{"formula": "orthorhombic Ti2Rh", "sg": "Cmcm", "xc": "r²SCAN", "remark": "metallic, and in good metals electrons carry most of the heat", "B/G": 2.53, "speed of longitudinal sound waves [km/s]": 5.97, "transverse wave speed c_T [km/s]": 3.04, "v_m [km/s]": 3.40, "T_D [K]": 409, "minimum phonon thermal conductivity [W m⁻¹ K⁻¹]": 1.1, "measured": "Ti2Rh (phase not stated): Debye temperature = 478 K (calorimetric)"}
{"formula": "Au8ZnGa2", "sg": "P-1", "xc": "r²SCAN", "remark": "metallic, and in good metals electrons carry most of the heat", "B/G": 5.51, "speed of longitudinal sound waves [km/s]": 3.15, "transverse wave speed c_T [km/s]": 1.21, "v_m [km/s]": 1.37, "T_D [K]": 157, "minimum phonon thermal conductivity [W m⁻¹ K⁻¹]": 0.46}
{"formula": "Mg2GeO4", "sg": "Pnma", "xc": "r²SCAN", "B/G": 1.66, "speed of longitudinal sound waves [km/s]": 7.43, "transverse wave speed c_T [km/s]": 4.29, "v_m [km/s]": 4.77, "T_D [K]": 640, "minimum phonon thermal conductivity [W m⁻¹ K⁻¹]": 1.8, "measured": "longitudinal speed of sound = 7.4 km/s (polycrystal, 98.3% dense, 293 K, ultrasonic), transverse speed of sound = 4.22 km/s (olivine structure, polycrystal, bulk density 3.97 g/cm3)"}
{"formula": "Sr2NiGa", "sg": "R3m", "xc": "r2SCAN+rVV10", "remark": "metallic, and in good metals electrons carry most of the heat", "B/G": 4.04, "speed of longitudinal sound waves [km/s]": 2.94, "transverse wave speed c_T [km/s]": 1.27, "v_m [km/s]": 1.43, "T_D [K]": 135, "minimum phonon thermal conductivity [W m⁻¹ K⁻¹]": 0.31}
{"formula": "orthorhombic ZrPd3Si3", "sg": "Cmcm", "xc": "r²SCAN", "remark": "metallic, and in good metals electrons carry most of the heat", "B/G": 2.51, "speed of longitudinal sound waves [km/s]": 5.63, "transverse wave speed c_T [km/s]": 2.87, "v_m [km/s]": 3.22, "T_D [K]": 388, "minimum phonon thermal conductivity [W m⁻¹ K⁻¹]": 1.0}
{"formula": "monoclinic C16H14O2", "sg": "P21", "xc": "r2SCAN+rVV10", "B/G": 2.31, "speed of longitudinal sound waves [km/s]": 3.71, "transverse wave speed c_T [km/s]": 1.94, "v_m [km/s]": 2.17, "T_D [K]": 309, "minimum phonon thermal conductivity [W m⁻¹ K⁻¹]": 0.97}
{"formula": "cubic Y6MgTe8", "sg": "Fm-3m", "xc": "r2SCAN+rVV10", "remark": "metallic, and in good metals electrons carry most of the heat", "B/G": 1.83, "speed of longitudinal sound waves [km/s]": 4.21, "transverse wave speed c_T [km/s]": 2.37, "v_m [km/s]": 2.64, "T_D [K]": 251, "minimum phonon thermal conductivity [W m⁻¹ K⁻¹]": 0.51}
{"formula": "Hg2P3Cl", "sg": "C2/c", "xc": "r²SCAN", "B/G": 2.12, "speed of longitudinal sound waves [km/s]": 3.74, "transverse wave speed c_T [km/s]": 2.01, "v_m [km/s]": 2.25, "T_D [K]": 238, "minimum phonon thermal conductivity [W m⁻¹ K⁻¹]": 0.55}